Computed values

| formula | space group | case | measured | functional | remark | result |
|---|---|---|---|---|---|---|
| NbTiCN(11-20) surface | R3m | film 7.7 angstroms in thickness | - | MACE-MPA-0 (machine-learned potential) | - | surface energy γ 2.5 J/m2 |
| MnS2 | Pa-3 | (001) surface, 10.9 Å film | - | PBEsol | - | mean NN distance 2.224 Å; height difference between the highest and lowest nuclei in the film 9.713 Å; minimum distance between any two atoms 2.212 Å |
| Li2TaNbO6 | R3 | - | - | PBEsol | - | Debye temperature (elastic) 536.4 K |
| Ge2Sn(11-20) surface | P-3m1 | slab thickness 4.3 Å, H-passivated | - | PBE | - | theoretical band-gap energy 1.5 eV |
| TaSiC2 | P3m1 | Ga_Si (site 3 of 3), 1 out of 9 | - | LDA | - | a-axis lattice constant 3.203 Å; c-axis lattice parameter 16.34 Å; average distance from the impurity site to the 4 nearest atoms 2.045 Å; change in cell volume per atom 0.986 % |
| intermetallic TaRu2Al | P4/mmm | - | - | PBE | - | V/N 15 Å³/atom |
| BiTeI | P3m1 | two-dimensional (2D) nanosheet, 2-layer-thick film | - | LDA | - | direction-averaged hole mass mh (harmonic mean) 0.657 m_e |
| GeBi3SbTe7 | P3m1 | neutral Bi-on-Te antisite (site 2 of 7), 36-atom cell | - | rev-vdW-DF2 | doubtful | total spin magnetic moment of the cell 0.047 Bohr magnetons; maximum local spin moment 0.004 Bohr magnetons |
| wurtzite ZnSe | P63mc | (10-10) surface, 7.0 Å film | ZnSe (F-43m): surface energy 0.6 J/m² ((110) face, fracture energy, fracture experiments) | LDA | doubtful: it includes the strain energy of another functional's geometry | surface energy γ 0.5 J/m2 |
| GeSiN2O | Cm | Ga_Si, 1 out of 6 | - | PBEsol | - | maximum local spin moment 0.150 Bohr magnetons |
| antifluorite PtK2Cl6(111) surface | - | film 17.3 angstroms in thickness | - | PBEsol | - | ionization potential 6.7 eV |
| CuPt-type In0.5Al0.5P(11-20) surface | - | film 12.1 angstroms in thickness | - | PBE | - | ionization potential 5.4 eV |
| InGaSe2 | P63mc | sheet, 2 layers | - | HSEsol | doubtful | ionization potential 5.9 eV |
| intermetallic RuCoAl2 | Fm-3m | Mo_Ru, 1 out of 8 | - | PBE | - | a-axis lattice constant 5.891 Å; average distance from the impurity site to the 8 nearest atoms 2.629 Å; change in cell volume per atom 1.110 % |
| Al3InN4 | P-43m | Sn substituting for In, 1 in 4 | - | r2SCAN | - | a-axis lattice constant 4.531 Å; average distance from the impurity site to the 4 nearest atoms 2.070 Å; change in cell volume per atom 0.576 % |
| zincblende ZnTe | - | - | volume 28.08 Å³/atom (diffraction) | r2SCAN | - | V/N 28 Å³/atom |
| Ba2ZrSnO6 | Fm-3m | - | BaZr0.5Sn0.5O3 (alloy, Pm-3m): band gap 4.2 eV (UV-vis diffuse reflectance at room temperature) | r²SCAN+rVV10 | - | theoretical maximum bandgap in the neighbourhood of the Fermi energy 4.361 eV; theoretical gap between the highest occupied and lowest unoccupied levels 4.361 eV |
| Ga4TeSeS2 | Cm | sheet, 1 layer | - | r²SCAN+D3(BJ) | - | mean NN distance 2.423 Å; distance between the outermost atomic planes 4.852 Å; a-axis lattice constant 3.752 Å; lattice parameter b 6.476 Å |
| Al2Cu | C2/m | (100) surface, 20.1 Å film | - | LDA | - | density of states N(E) averaged over approximately EF ± 0.2 eV 0.319 states/eV per atom |
| ordered In0.6Ga0.2Al0.2P(11-20) surface | R3m | film 8.1 angstroms in thickness | - | HSE03 | - | ionization potential 5.7 eV |
| platinum sulfide (PtS2) | P-3m1 | two-dimensional (2D) nanosheet, number of layers: 1 | - | PBE+D3(BJ) | - | E_vac − E_CBM 4.5 eV |
| AuAl | P21/m | (010) surface, 5.2 Å film | - | PBE | - | surface energy γ 1.0 J/m2 |
| ordered Hf0.5Zr0.5Mn2 | P63mc | - | - | PBEsol | - | ΔEf -0.3 eV per atom |
| Al4AsPS3 | P-6m2 | - | - | PET-OMAD-S (machine-learned potential) | - | ΔEf -0.5 eV per atom |
| 6H-CdI2 | P-3m1 | sheet, 2 layers | CdI2 (P63mc): smallest direct gap 3.8 eV (at an unstated temperature, by optical reflectivity, on a single crystal) | revPBE+D3(BJ) | - | theoretical direct band gap 2.841 eV |
| intermetallic Na3Bi | - | (110) slab, slab thickness of about 13 Å | - | PBEsol | - | WF 3.5 eV |
| Mo | Im-3m | (311) surface, 3.8 Å film | Mo (Im-3m): work function 4.55 eV (zero-temperature intercept of linear fit in T) | PBEsol | - | WF 4.3 eV |
| rhodium tantalum oxide (RhTaO4) | I41md | (110)-oriented surface, film 4.7 angstroms in thickness | - | HSE06@PBE | - | theoretical band-gap energy 2.7 eV |
| SnSi2C3 | Cmc21 | - | - | r2SCAN | - | V/N 12 Å³/atom |
| PdAu2 | I4/mmm | (001) surface, 11.8 Å film | - | PET-MAD-S 1.6 (machine-learned potential) | - | surface energy γ 1.1 J/m2 |
| zincblende CdO | - | - | CdO (Fm-3m): volume 12.94 Å³/atom (diffraction) | SevenNet-0 (machine-learned potential) | - | V/N 17 Å³/atom |
| iron phosphide (Fe2P) | P4/nmm | - | Fe2P (P-62m): ordered moment 2.2 μB (for Fe, the largest, at the site with five P neighbours, by neutron diffraction) | PBE | - | density of states N(E) averaged over approximately EF ± 0.4 eV 0.938 states/eV per atom; spin polarisation in the vicinity of the Fermi level -53.55 %; maximum local spin moment 1.776 Bohr magnetons |